At the DFT-PBEsol level, BaSb2 [C2/m, no. 12] shows a formation energy of -0.72 eV per atom. According to SevenNet-0 (machine-learned potential), BaAlGaO3Cl2 [P-62c, no. 190] has a formation energy of -2.30 eV per atom. According to DFT (LDA), La2TiBiO6 [P4/mmm, no. 123] has a formation energy of -2.68 eV per atom. At the r²SCAN+rVV10 level, W3PtS8 [P-6m2] (remark: doubtful: it includes the strain energy of another functional's geometry) shows a formation energy of -0.66 eV per atom. At the DFT-PBE level, SnPtS2Se2 [P2/m, no. 10] (remark: doubtful: it includes the strain energy of another functional's geometry) shows a formation energy of -0.35 eV per atom. At the SevenNet-l3i5 (machine-learned potential) level, Mg3Zn5O8 [P3m1, no. 156] (P3m1 site ordering, fraction of unlike pairs = 12%) shows a formation energy of -1.89 eV per atom. At the PET-OMat-S (machine-learned potential) level, Hf3Nb3C2N4 [C2/m] (C2/m order with 50% unlike pairs) shows a formation energy of -1.22 eV per atom. At the rVV10 level, HfPtS4 [P2/m, no. 10] (remark: doubtful: it includes the strain energy of another functional's geometry) shows a formation energy of -1.00 eV per atom. According to PBE+U, Mg2V3FeO8 [C2/m, no. 12] has a formation energy of -2.58 eV per atom. According to DFT-PBEsol, K2TaNbO6 [Pmm2, no. 25] has a formation energy of -2.70 eV per atom. At the DFT-r2SCAN level, L21 MnFe2Al (remark: not the ground state; doubtful: it includes the strain energy of another functional's geometry) shows a formation energy of 0.04 eV per atom. At the MACE-MPA-0 (machine-learned potential) level, GeO2 [P63/mmc, no. 194] shows a formation energy of -1.69 eV per atom. In experiments on GeO2 (phase not stated), the formation enthalpy is -580 kJ/mol (298 K). At the PW91 level, Si2CGe [P3m1, no. 156] (remark: doubtful: it includes the strain energy of another functional's geometry) shows a formation energy of 0.36 eV per atom. According to DFT-PBEsol, RbHg2AsSe [I-4m2] has a formation energy of -0.31 eV per atom. At the DFT-r2SCAN level, HgZn3Se2Te2 [Pm, no. 6] shows a formation energy of -0.56 eV per atom. At the DFT-PBEsol level, GeTi2SnO6 [Fm-3m, no. 225] shows a formation energy of -2.18 eV per atom. At the BLYP level, KNbO3 [P4mm, no. 99] (remark: doubtful: it includes the strain energy of another functional's geometry) shows a formation energy of -2.55 eV per atom. Measurements on KNbO3 (orthorhombic perovskite, Amm2) find a formation enthalpy of -1336 kJ/mol (powder, 298 K, oxide melt solution calorimetry with thermochemical cycle). According to PBE+D3(BJ), PbSiAs2 [R3m] has a formation energy of 0.16 eV per atom. According to DFT-r2SCAN, an ultrathin sheet of MgCl2 has a formation energy of -2.16 eV per atom. At the DFT-PBE level, MgZnO2 [P3m1, no. 156] (P3m1 site ordering, fraction of unlike pairs = 17%) shows a formation energy of -2.05 eV per atom. At the DFT-PBEsol level, NiCu3 [R-3m, no. 166] shows a formation energy of 0.00 eV per atom. At the DFT-PBE level, Pd2GeSi [P21/m, no. 11] (remark: doubtful: it includes the strain energy of another functional's geometry) shows a formation energy of -0.48 eV per atom. At the DFT-r2SCAN level, AlBi2FeO6 [C2/m, no. 12] (remark: doubtful: it includes the strain energy of another functional's geometry) shows a formation energy of -1.75 eV per atom. At the DFT-r2SCAN level, Ga5PAs4 [R3m, no. 160] shows a formation energy of -0.46 eV per atom.